At the PBE level, orthorhombic chromium aluminum boride (Cr₂AlB₂) [Cmmm] shows a theoretical density of 5.354 g/cm³, an average nearest-neighbor distance of 2.024 angstrom, a unit cell dimension a of 2.922 angstrom, a unit-cell parameter b of 11.05 angstrom, a lattice constant c of 2.931 angstrom and an average Cr-site bond length (6 nearest neighbors) of 2.171 angstrom. In experiments on Cr2AlB2 (Cmmm), a = 2.939, b = 11.06, c = 2.971 Å (powder X-ray diffraction, on the paper's own axes).
According to LDA, tetragonal lithium indium chloride (Li₂InCl₅) [I4/m] has a theoretical density of 3.092 g/cm³, an average nearest-neighbor distance of 2.353 angstrom, a unit cell dimension a of 7.875 angstrom, a lattice constant c of 5.300 angstrom and an average In-site bond length (6 nearest neighbors) of 2.534 angstrom.
At the PBEsol level, hexagonal titanium chromium nitride (Ti₄CrN₃) [P6₃/mmc] shows a theoretical density of 5.506 g/cm³, an average nearest-neighbor distance of 2.157 angstrom, a unit cell dimension a of 2.940 angstrom, a lattice constant c of 23.00 angstrom and an average Cr-site bond length (12 nearest neighbors) of 2.826 angstrom.
According to PBEsol, BaSrCr2O6 [Fm-3m] (remark: not the ground state) has a theoretical density of 6.178 g/cm³, an average nearest-neighbor distance of 2.085 angstrom, a unit cell dimension a of 7.702 angstrom and an average Cr-site bond length (6 nearest neighbors) of 1.925 angstrom.